{"formula": "Li4Zn3", "sg": "P6/mmm", "xc": "PBEsol", "remark": "without LO-TO splitting", "highest-frequency Γ mode without LO–TO splitting [cm⁻¹]": 485}
{"formula": "AlSnSb", "sg": "P-3m1, trigonal", "xc": "MACE-MPA-0 (machine-learned potential)", "remark": "without LO-TO splitting", "highest-frequency Γ mode without LO–TO splitting [cm⁻¹]": 326}
{"formula": "CO2", "sg": "Pa-3", "case": "at 1 GPa", "xc": "r2SCAN+D3(BJ)", "remark": "without LO-TO splitting", "highest-frequency Γ mode without LO–TO splitting [cm⁻¹]": 2401, "experimental value": "CO2 (alpha-CO2 (cubic), Pa-3): highest zone-centre phonon 2344 cm⁻¹ (film, 65 K, infrared transmission spectroscopy)"}
{"formula": "ordered Mg0.25Cd0.75S0.5Te0.25Se0.25", "sg": "Pm, monoclinic", "xc": "PET-OMat-S (machine-learned potential)", "remark": "without LO-TO splitting", "highest-frequency Γ mode without LO–TO splitting [cm⁻¹]": 303}
{"formula": "C32H34N2O2S2", "sg": "P-1, triclinic", "xc": "rVV10", "remark": "doubtful: the cell isn't fully relaxed; without LO-TO splitting", "highest-frequency Γ mode without LO–TO splitting [cm⁻¹]": 3133}
{"formula": "InAl3N2P2", "sg": "Cmm2", "xc": "PET-OMAD-S (machine-learned potential)", "remark": "without LO-TO splitting", "highest-frequency Γ mode without LO–TO splitting [cm⁻¹]": 545}
{"formula": "Ba2PtO2F2", "sg": "I4/mmm, tetragonal", "xc": "SevenNet-l3i5 (machine-learned potential)", "remark": "without LO-TO splitting", "highest-frequency Γ mode without LO–TO splitting [cm⁻¹]": 377}
{"formula": "Mg2Hg3ZnS6", "sg": "P3m1, trigonal", "xc": "PET-OMat-S (machine-learned potential)", "remark": "without LO-TO splitting", "highest-frequency Γ mode without LO–TO splitting [cm⁻¹]": 353}
{"formula": "YPd2Zn", "sg": "P6_3/mmc, hexagonal", "xc": "PET-OMAD-S (machine-learned potential)", "remark": "without LO-TO splitting", "highest-frequency Γ mode without LO–TO splitting [cm⁻¹]": 195}
{"formula": "Ru3Co3Pt2Ni2", "sg": "P4mm, tetragonal", "xc": "MACE-MPA-0 (machine-learned potential)", "remark": "without LO-TO splitting", "highest-frequency Γ mode without LO–TO splitting [cm⁻¹]": 226}
{"formula": "Pt3PdIn2", "sg": "P4/mmm", "xc": "PET-MAD-S 1.6 (machine-learned potential)", "remark": "without LO-TO splitting", "highest-frequency Γ mode without LO–TO splitting [cm⁻¹]": 171}
{"formula": "MoCrGaC", "sg": "P-3m1, trigonal", "xc": "PET-OMat-S (machine-learned potential)", "remark": "without LO-TO splitting", "highest-frequency Γ mode without LO–TO splitting [cm⁻¹]": 635}
{"formula": "ScSbSeTe2", "sg": "R3m", "xc": "rVV10", "remark": "without LO-TO splitting", "highest-frequency Γ mode without LO–TO splitting [cm⁻¹]": 241}
{"formula": "Sc4InAl2N7", "sg": "R-3m, rhombohedral", "xc": "SevenNet-0+D3(BJ) (machine-learned potential)", "remark": "without LO-TO splitting", "highest-frequency Γ mode without LO–TO splitting [cm⁻¹]": 704}
{"formula": "FeAu5", "sg": "Cmmm, orthorhombic", "xc": "EAM (force field)", "remark": "not the ground state; without LO-TO splitting", "highest-frequency Γ mode without LO–TO splitting [cm⁻¹]": 177}
{"formula": "TiCu2Al5", "sg": "I4/mmm, tetragonal", "xc": "PBEsol", "remark": "without LO-TO splitting", "highest-frequency Γ mode without LO–TO splitting [cm⁻¹]": 337}
{"formula": "LaHf5N4", "sg": "C2/m, monoclinic", "xc": "PET-OMat-S (machine-learned potential)", "remark": "without LO-TO splitting", "highest-frequency Γ mode without LO–TO splitting [cm⁻¹]": 575}
{"formula": "KPtH3", "sg": "P6_3/mmc, hexagonal", "xc": "PBEsol", "remark": "without LO-TO splitting", "highest-frequency Γ mode without LO–TO splitting [cm⁻¹]": 1544}
{"formula": "NbWCo9Cu", "sg": "R3m, rhombohedral", "xc": "PBEsol", "remark": "without LO-TO splitting", "highest-frequency Γ mode without LO–TO splitting [cm⁻¹]": 285}
{"formula": "Cs2PbCl4", "sg": "C2/m, monoclinic", "xc": "PBEsol", "remark": "without LO-TO splitting", "highest-frequency Γ mode without LO–TO splitting [cm⁻¹]": 198}
{"formula": "Hf2BAs", "sg": "Cmcm, orthorhombic", "xc": "HSE06", "remark": "without LO-TO splitting", "highest-frequency Γ mode without LO–TO splitting [cm⁻¹]": 497}
{"formula": "BaAuAgGe2", "sg": "I-4m2, tetragonal", "xc": "SevenNet-0 (machine-learned potential)", "remark": "without LO-TO splitting", "highest-frequency Γ mode without LO–TO splitting [cm⁻¹]": 154}
{"formula": "Zn2Pd3Pt3", "sg": "Pmmm, orthorhombic", "xc": "PBEsol", "remark": "without LO-TO splitting", "highest-frequency Γ mode without LO–TO splitting [cm⁻¹]": 214}
{"formula": "Zr4NiIrGe2Si2", "sg": "Cm, monoclinic", "xc": "PET-OMat-S (machine-learned potential)", "remark": "without LO-TO splitting", "highest-frequency Γ mode without LO–TO splitting [cm⁻¹]": 420}
{"formula": "Zr3PbC", "sg": "Cmcm, orthorhombic", "xc": "MACE-MPA-0 (machine-learned potential)", "remark": "without LO-TO splitting", "highest-frequency Γ mode without LO–TO splitting [cm⁻¹]": 376}
{"formula": "ordered In2CS0.5Se0.5", "sg": "I-4, tetragonal", "xc": "PET-OMat-S+D3(BJ) (machine-learned potential)", "remark": "without LO-TO splitting", "highest-frequency Γ mode without LO–TO splitting [cm⁻¹]": 605}
{"formula": "Mn2Ga3", "sg": "P-3m1, trigonal", "xc": "PBEsol", "remark": "without LO-TO splitting", "highest-frequency Γ mode without LO–TO splitting [cm⁻¹]": 310}
{"formula": "Bi2TaSbO8", "sg": "P2/c", "xc": "SevenNet-l3i5+D3(BJ) (machine-learned potential)", "remark": "without LO-TO splitting", "highest-frequency Γ mode without LO–TO splitting [cm⁻¹]": 863}
{"formula": "Rb2SeI6", "sg": "Fm-3m", "xc": "PET-MAD-S 1.6 (machine-learned potential)", "remark": "without LO-TO splitting", "highest-frequency Γ mode without LO–TO splitting [cm⁻¹]": 183}
{"formula": "TaMnCu6", "sg": "P4/mmm, tetragonal", "xc": "rVV10", "remark": "without LO-TO splitting", "highest-frequency Γ mode without LO–TO splitting [cm⁻¹]": 258}
{"formula": "In4Co", "sg": "Ibam, orthorhombic", "xc": "PBEsol", "remark": "without LO-TO splitting", "highest-frequency Γ mode without LO–TO splitting [cm⁻¹]": 231}
{"formula": "CsBaHgBi", "sg": "F-43m, cubic", "xc": "PET-MAD-S 1.6 (machine-learned potential)", "remark": "without LO-TO splitting", "highest-frequency Γ mode without LO–TO splitting [cm⁻¹]": 79}